DFT results

hybrid DFT (HSE06) predicts that HfZr$_{2}$Ta$_{2}$O$_{11}$ [Pnma] has a computed least direct gap of 3.90 eV.

hybrid DFT (HSE06) gives ZnGa$_{3}$ON$_{3}$ [R3m] a computed least direct gap of 2.47 eV and a computed band gap with spin-orbit coupling of 2.46 eV.

DFT (r2SCAN) gives NaMgBr$_{3}$ [Pnma] a computed least direct gap of 4.52 eV.

hybrid DFT (HSE06) gives ZrTiO$_{4}$ [C2] a computed least direct gap of 4.56 eV. Experimentally, ZrTiO4 (alloy, Pbcn) has a band gap of 3.65 eV (diffuse reflectance at room temperature).

hybrid DFT (HSE06) gives Zn$_{8}$Si$_{18}$O$_{41}$(BO$_{3}$)$_{2}$ [C2] a computed least direct gap of 5.86 eV.

DFT (r2SCAN) predicts that LaGdFe$_{2}$O$_{6}$ [Pm] has a computed least direct gap of 1.84 eV.

hybrid DFT (HSE06) gives La$_{2}$MgO$_{4}$ [Pbam] a computed least direct gap of 3.92 eV and a computed band gap with spin-orbit coupling of 3.65 eV.

hybrid DFT (HSE06) predicts that RhIrSe$_{3}$ [R32] has a computed least direct gap of 1.00 eV.

hybrid DFT (HSE06) predicts that Be$_{2}$GeO$_{4}$ [Pnma] has a computed least direct gap of 6.01 eV.

hybrid DFT (HSE06) gives CrSiS$_{3}$ [R$\bar{3}$] a computed least direct gap of 2.52 eV.

hybrid DFT (HSE06) gives B1 YN a computed least direct gap of 1.54 eV, a density of 5.87 g/cm³ and an energy above competing phases of -306 meV/atom. Experimentally, it has a smallest direct gap of 1.45 eV (powder, optical absorption edge) and a density of 5.89 g/cm³ (X-ray density).

hybrid DFT (HSE06) predicts that LaZnGa$_{2}$AlP$_{4}$O [R3m] has a computed least direct gap of 1.90 eV and a density of 4.26 g/cm³.